Calculated properties

[rVV10] CeRu2Si2 [I4/mmm]: formation energy per atom = -0.79 eV/atom
[r²SCAN+D3] CaF2-type cobalt disilicide: formation energy per atom = -0.45 eV/atom; vs experimental value: formation enthalpy = -24.6 kcal/mol (298 K)
[MS2] K2AgVS4 [Fddd]: formation energy per atom = -1.00 eV/atom
[r²SCAN+D4] alpha-calcium fluoride: formation energy per atom = -4.27 eV/atom; vs experimental value: formation enthalpy = -1220.2 kJ/mol (α, 298 K)
[PBEsol] B2 IrAl: formation energy per atom = -0.93 eV/atom; vs experimental value: formation enthalpy = -185.5 kJ/mol, or -0.9613 eV/atom (powder, direct synthesis calorimetry)
[r2SCAN] MgCu2-type GdAl2: formation energy per atom = -0.57 eV/atom
[PET-OMat (a learned potential that was trained on PBE), at its own relaxed structure and not DFT's] CrB [Cmcm]: formation energy per atom = -0.53 eV/atom; vs experimental value: formation enthalpy = -0.409 eV/atom (orthorhombic, 298 K)
[r²SCAN+rVV10] iridarsenite (iridium diarsenide): formation energy per atom = -0.56 eV/atom